Q: What does PBE+D3(BJ) give for a 2D sheet of β-InSe (thickness of 2 layers)?
A: The E_vac − E_VBM is 5.66 eV.

Task: estimate the DFT-PBEsol result for a 2D sheet of orthorhombic GeS [Pnma, No. 62] (thickness of 3 layers).
Answer: E_vac − E_VBM 4.93 eV
When GeS (orthorhombic (GeS-type, Pnma)) is measured, the ionisation energy is 5.7 eV (photoemission).

Task: estimate the DFT-PBEsol result for the (110) surface of zinc-blende GaSb [F-43m] (11.0 Å film).
Answer: E_vac − E_VBM 4.44 eV
As measured, the (110) surface of GaSb (F-43m) has an ionisation energy of 4.91 eV ((110) face).

Q: What does DFT-PBE give for a (010) slab of scandium indium nitride (Sc3InN4) [C2/m, No. 12] (6.4 Å thick film)?
A: The E_vac − E_VBM is 4.16 eV.

Task: estimate the DFT-r2SCAN result for the (100) surface of CdHgS2 [Pca21] (3.6 Å film).
Answer: E_vac − E_VBM 5.74 eV

Task: estimate the HSE06@PBE result for a (010)-oriented orthorhombic CaCl2 surface [Pnnm, No. 58] (13.0 Å thick film).
Answer: E_vac − E_VBM 8.82 eV

Q: What does DFT-PBE give for Au replacing Hg (AuHg) in a sheet of HgSO4 (sublattice concentration 1/4)?
A: The E_vac − E_VBM is 7.08 eV.

Task: estimate the DFT-PBEsol result for a (110) slab of orthorhombic tridymite (SiO2) [C2221, No. 20] (4.4 Å thick film).
Answer: E_vac − E_VBM 8.45 eV
Measurements on SiO2 (amorphous) find an ionisation energy of 9.4 eV.

Q: What does DFT (LDA) give for the (100) surface of GeSiO4 [Pmn21] (5.6 Å film)?
A: The E_vac − E_VBM is 8.44 eV.

Task: estimate the DFT-PBEsol result for a (11-20)-oriented MgHg2STe2 surface [P3m1, No. 156] (6.7 Å thick film).
Answer: E_vac − E_VBM 5.35 eV

Task: estimate the DFT (LDA) result for a (010)-oriented GeSi2N4 surface [P21/m, No. 11] (5.9 Å thick film).
Answer: E_vac − E_VBM 6.43 eV

Task: estimate the DFT-PBEsol result for a (101)-oriented Hf2N2O surface [I4/mmm, No. 139] (3.7 Å thick film).
Answer: E_vac − E_VBM 5.26 eV

Q: What does HSE06@PBE give for a (10-11)-oriented Li6TeO6 surface [R-3, No. 148] (10.0 Å thick film)?
A: The E_vac − E_VBM is 6.33 eV.

Task: estimate the DFT-PBE result for a (10-10)-oriented wurtzite AlAs surface (7.0 Å thick film).
Answer: E_vac − E_VBM 5.39 eV
In the lab, AlAs (F-43m) shows an ionisation energy of 6 eV.

Q: What does HSE06@PBE give for a (100)-oriented polar orthorhombic ZrO2 surface (8.0 Å thick film) (remark: doubtful: the cells may differ in a second way, such as a distortion that only some of them made, so their differences needn't come from the stated change)?
A: The E_vac − E_VBM is 8.37 eV.

Q: What does DFT (LDA) give for a 2D sheet of In2SeS [P-3m1, No. 164] (thickness of 2 layers)?
A: The E_vac − E_VBM is 6.12 eV.

Q: What does RPBE give for the (010) surface of monoclinic HfO2 [P21/c] (5.2 Å film)?
A: The E_vac − E_VBM is 3.76 eV.

Task: estimate the DFT-PBEsol result for a (11-20) slab of sodium bismuth fluoride (NaBiF4) [R-3m, No. 166] (4.1 Å thick film).
Answer: E_vac − E_VBM 6.87 eV

Q: What does PBE+D3(BJ) give for a (11-20) film of ZnSe (about 8 Å thick, with Te for the outermost Se)?
A: The E_vac − E_VBM is 5.57 eV.

Q: What does r²SCAN+rVV10 give for a (11-20) slab of magnesium zirconium nitride (MgZrN2) [R-3m, No. 166] (8.0 Å thick film)?
A: The E_vac − E_VBM is 3.93 eV.

Task: estimate the DFT (LDA) result for a (0001)-oriented ilmenite-type CdSnO3 surface (9.9 Å thick film).
Answer: E_vac − E_VBM 6.73 eV

Q: What does DFT-r2SCAN give for a (11-20)-oriented InGaBAs3 surface [P3m1, No. 156] (7.9 Å thick film)?
A: The E_vac − E_VBM is 5.01 eV.

Task: estimate the DFT-PBE result for a neutral Te vacancy (site 2 of 6) in a sheet of ScBiSb2Te6 (20-atom cell) (remark: doubtful).
Answer: E_vac − E_VBM 4.87 eV

Task: estimate the DFT-r2SCAN result for a 2D sheet of GeCrTe3 [R-3, No. 148] (thickness of 2 layers).
Answer: E_vac − E_VBM 5.17 eV